First-principles data

With DFT-PBE, we obtain for Ta2O5 (Pmm2, no. 25) (remark: doubtful: it includes the strain energy of another functional's geometry) a formation energy from the elements of -2.79 eV/atom. In experiments on Ta2O5 (phase not stated), the formation enthalpy is -489 kcal/mol (298 K).
With DFT (r2SCAN), we obtain for HfTaMoC3 (P-3m1, no. 164) (at 10 gigapascals) a volume per atom of 10.9 Å3/atom.
With rigid-ion Morse (force field), we obtain for ordered Mg0.5Zn0.5O (P3m1, no. 156) a volume per atom of 11.8 Å3/atom.
With DFT (r2SCAN), we obtain for SrMnCoAs2 (I-4m2, no. 119) (ε_biax = +1.6% in the (001) plane) a calculated Eg of 0.00 eV.
Calculations on Ag3SI (R3) with DFT (r2SCAN) yield a volume per atom of 23.6 Å3/atom. When it is measured, the volume is 23.27 Å³/atom (diffraction).
With GFN1-xTB (tight binding), we obtain for HfGeSi4N8 (R3m, no. 160) a volume per atom of 9.7 Å3/atom.
Calculations on TiVO4 (Pnc2, no. 30) (-3% strain along [001], no Poisson relaxation) with DFT (r2SCAN) yield a mean NN distance of 1.859 Å, a shortest V–neighbor distance in the first coordination shell of 1.861 Å and a longest V bond length in the first coordination shell of 1.975 Å.
With DFT (LDA), we obtain for HfRhSiP (P4/nmm) a DOS within ~0.2 eV of EF of 0.404 states/eV per atom.
Calculations on NiAs-type MnSb (P63/mmc) (spins alternating (0001) planes) with DFT-PBE yield a lattice constant a of 4.039 Å, a crystallographic density Dx of 7.337 g/cm³ and a mean NN distance of 2.728 Å. Experiment gives MnSb (NiAs type, P63/mmc) a = 4.12, c = 5.78 Å (composition may deviate from nominal). Experiment gives MnSb (hexagonal, P63/mmc) a density of 6.9 g/cm³ (298 K).
Calculations on Cr3Mn3Zn2C2 (P-4m2) with r2SCAN+rVV10 (remark: doubtful) yield a volume per atom of 12.3 Å3/atom.
With SevenNet-l3i5 (machine-learned potential), we obtain for ordered PbS0.25Se0.375Te0.375 (Pmm2, no. 25) (ε_[001] = +1%, uniaxial) a volume per atom of 32.1 Å3/atom.
Calculations on W2MoSi6 (C222, no. 21) with DFT-PBEsol yield a volume per atom of 13.3 Å3/atom.